DFT results

GFN1-xTB (tight binding) gives nickel substituting for titanium (Ni_Ti) in cubic titanium disulphide (1 in every 16 substituted) a calculated largest gap near E_F of 0.201 eV and a calculated energy separation between the highest filled and lowest empty states of 0.201 eV. Experimentally, undoped TiS2 (CdI2 type, P-3m1) has a band gap of 0.3 eV (single crystal). r2SCAN predicts that ordered Ga₀.₇₅Al₀.₂₅P₀.₃₇₅As₀.₆₂₅ (Pm) has a calculated largest gap near E_F of 1.509 eV and a calculated energy separation between the highest filled and lowest empty states of 1.509 eV. PBEsol+U predicts that barium titanium tin oxide (Ba₂TiSnO₆) (Fm3̄m) has a calculated largest gap near E_F of 2.708 eV and a calculated energy separation between the highest filled and lowest empty states of 2.708 eV. HSE12s predicts that lutetium substituting for yttrium (Lu_Y) in Y₂CoS₂Te₂O₁₄ (P1̄) (1 in every 4 substituted) has a calculated largest gap near E_F of 5.423 eV, a calculated energy separation between the highest filled and lowest empty states of 5.423 eV, a net spin magnetization integrated over the cell of 6 Bohr magnetons and a maximum local spin moment of 2.742 Bohr magnetons. LDA gives Rh substituting for Zn in InGaZnO4 (R3m) (1 in 7) (remark: doubtful: the moment doesn't fit the electron count, so bands are partly filled on this k-mesh) a calculated largest gap near E_F of 1.006 eV and a calculated energy separation between the highest filled and lowest empty states of 0.000 eV. Experimentally, undoped InGaZnO4 (R-3m) has a band gap of 3.5 eV (single crystal). DSH gives tin substituting for lead (Sn_Pb) (site 3 of 3) in lead hafnium zirconium oxide (Pb₃HfZr₂O₉) (P3m1) (1 in every 9 substituted) a calculated largest gap near E_F of 4.218 eV and a calculated energy separation between the highest filled and lowest empty states of 4.218 eV. HSE06 gives a neutral thallium vacancy defect (Vac_Tl) in thallium iodate (TlIO₃) (R3m) (45 atoms per supercell) (remark: doubtful: a missing or small moment may come from starting with too little spin, or none) a calculated largest gap near E_F of 2.846 eV and a calculated energy separation between the highest filled and lowest empty states of 0.000 eV. HSE06 gives chalcopyrite silver aluminum ditelluride a calculated largest gap near E_F of 2.087 eV and a calculated energy separation between the highest filled and lowest empty states of 2.087 eV. Experimentally, it has a band gap of 2.35 eV (chalcopyrite). GLLB-SC gives C substituting for S in 2H-WS2 (P63/mmc) (1 in 16) a calculated largest gap near E_F of 0.315 eV and a calculated energy separation between the highest filled and lowest empty states of 0.315 eV. Experimentally, WS2 (P63/mmc) has a band gap of 1.3 eV (single crystal, p-type). HSEsol+SOC predicts that cesium substituting for potassium (Cs_K) (next to 4 Ag, 4 As, 4 K and 3 Na) in ordered K₁.₅Na₀.₅AgAs (Pm) (1 in every 12 substituted) has a calculated largest gap near E_F of 1.490 eV and a calculated energy separation between the highest filled and lowest empty states of 1.490 eV. HSEsol predicts that post-perovskite magnesium metasilicate has a calculated largest gap near E_F of 7.296 eV and a calculated energy separation between the highest filled and lowest empty states of 7.296 eV. Measurements on MgSiO3 (enstatite, Pbca) find a band gap of 8.8 eV (300 K, normal-incidence specular reflectance). BEEF-vdW gives copper substituting for gallium (Cu_Ga) in wurtzite gallium monophosphide (1 in every 18 substituted) a calculated largest gap near E_F of 1.290 eV and a calculated energy separation between the highest filled and lowest empty states of 0.000 eV. Measurements on GaP (wurtzite, P63mc) find a band gap of 2.13 eV (nanostructure, 4 K). HSE06 predicts that arsenic substituting for phosphorus (As_P) in SrSnP₂O₈ (C2/m) (1 in every 6 substituted) has a calculated largest gap near E_F of 5.555 eV and a calculated energy separation between the highest filled and lowest empty states of 5.555 eV. In the lab, undoped SrSnP2O8 (phase not stated) shows an optical gap of 3.76 eV (UV absorption edge, UV-Vis absorption). WC predicts that β-trilithium hexafluorovanadate (remark: doubtful) has a calculated largest gap near E_F of 0.952 eV. HSE06 gives selenium substituting for oxygen (Se_O) in scheelite lutetium vanadate (x_Se = 3.12%) a calculated largest gap near E_F of 2.594 eV and a calculated energy separation between the highest filled and lowest empty states of 2.594 eV. Experimentally, undoped LuVO4 (I41/amd) has a band gap of 3.79 eV (normal-incidence reflectance maximum). LDA predicts that Pb4S3Te (Pm) has a calculated largest gap near E_F of 0.441 eV and a calculated energy separation between the highest filled and lowest empty states of 0.441 eV. mBJ gives aluminum substituting for zinc (Al_Zn) in ordered Cd₀.₅Zn₀.₅O (P4̄m2) (1 in every 8 substituted) a calculated largest gap near E_F of 1.538 eV and a calculated energy separation between the highest filled and lowest empty states of 0.000 eV. PBEsol gives a neutral Si vacancy (site 1 of 2) in SnSi3O8 (C2) (24-atom cell) a calculated largest gap near E_F of 2.098 eV and a calculated energy separation between the highest filled and lowest empty states of 0.837 eV. PBEsol gives Zr2Ge3SiN8 (R3m) a calculated largest gap near E_F of 1.773 eV and a calculated energy separation between the highest filled and lowest empty states of 1.773 eV. HSE06 predicts that cobalt substituting for lithium (Co_Li) in LiCa₂NTe (P4/mmm) (1 in every 6 substituted) has a calculated largest gap near E_F of 0.431 eV, a calculated energy separation between the highest filled and lowest empty states of 0.431 eV, a net spin magnetization integrated over the cell of 2 Bohr magnetons and a maximum local spin moment of 1.912 Bohr magnetons. HSE06 gives Ca5Ge3O11 (P-1) a calculated largest gap near E_F of 5.193 eV and a calculated energy separation between the highest filled and lowest empty states of 5.193 eV. HSE06 predicts that cubic trihafnium tetranitride (I4̄3d) has a calculated largest gap near E_F of 1.947 eV and a calculated energy separation between the highest filled and lowest empty states of 1.947 eV. Experimentally, Hf3N4 (I-43d) has a band gap of 2.05 eV (soft X-ray absorption and emission spectroscopy). HSE06+D3(BJ) predicts that ZrSn₂S₅Se (Cm) has a calculated largest gap near E_F of 1.209 eV and a calculated energy separation between the highest filled and lowest empty states of 1.209 eV. HSE06 predicts that lead substituting for silver (Pb_Ag) (site 1 of 2) in Ag₂CuAsS₄ (I4̄) (1 in every 8 substituted) (remark: doubtful) has a calculated largest gap near E_F of 1.038 eV.